First-principles data

HISS+SOC predicts that Pb₂S₃SeSn₂(110) surface in No. 99 (11.7-Å-thick slab) has a theoretical lowest direct band-gap energy E_dir of 1.742 eV.

r²SCAN+SOC gives neutral Rh_Ta (next to 8 Rh and 4 Ta) in IrRh₂Ta₃ in No. 123 (24-atom cell, chemical potentials of the pure elements) (remark: doubtful: it includes the strain energy of another functional's geometry) an E_form of -0.2 eV.

HSE12 predicts that AlAsB₃N₃ in No. 6 has a density of states within about 0.4 eV of the Fermi energy of 0.112 states/eV per atom.

r²SCAN+D3(BJ) predicts that a sheet of CaIMgSb in No. 166 (1L) has a conduction band minimum below the vacuum level of 3.5 eV.

DFT-PBEsol predicts that GeInO₃ in No. 162 has a static dielectric constant ε_0 of 10.

DFT-PBEsol gives SrCuIn3 in I4mm an E_form of -0.3 eV/atom.

r²SCAN+SOC gives GeN₂Sr(001) surface in No. 14 (7.9-Å-thick slab) (remark: doubtful: it includes the strain energy of another functional's geometry) a γ_surf of 1.3 J m-2.

DFT-r2SCAN gives CuNi₂Ru(110) surface in No. 123 (3.6-Å-thick slab) a γ_surf of 2.4 J m-2.

DFT-HSE06 predicts that As_N in In₆NP₅ in No. 156 (site fraction 1/4) has a theoretical highest occupied to lowest unoccupied eigenvalue gap of 0.164 eV.

PBEsol+DMFT gives CsCu₂F₆Rb in No. 97 a maximum long-time d-shell magnetic moment in the paramagnetic phase of 0.955 μB and a max. instantaneous d moment of 0.981 μB.

PET-OMat-S (machine-learned potential) gives CuIn₂Pd₃ in No. 123 a stiffness matrix element C44 of 46.77 GPa and a Poisson's ratio (Voigt–Reuss–Hill average) of 0.421.

AM05 gives Hf3ZrMo4Si4 in Pm a theoretical VBM–CBM gap of 0.0 eV.

DFT-r2SCAN predicts that La2CoIn in Cmcm has an a-axis lattice constant of 3.865 Å, a lattice parameter b of 15.68 Å, a c lattice constant of 7.185 Å, a crystal density of 6.889 g/cc, a mean nearest-neighbour distance of 2.667 Å and an average bond length from La to its 2 closest atoms of 2.664 Å.

Experimentally, CrSbS3 (Pnma) has a = 8.665, b = 3.619, c = 12.872 Å (diffraction, on the paper's own axes). DFT-r2SCAN gives CrSbS3 in Pnma an a-axis lattice constant of 8.883 Å, a lattice parameter b of 3.644 Å and a c lattice constant of 12.90 Å.

DFT-HSE06 predicts that Ga₄Mg₂Zn₃ in No. 69 has a density of states within about 0.2 eV of the Fermi energy of 0.308 states/eV per atom.

LAK predicts that AlInPSb(11-20) surface in No. 156 (4.2-Å-thick slab) (remark: doubtful: it includes the strain energy of another functional's geometry) has a γ_surf of 0.5 J m-2.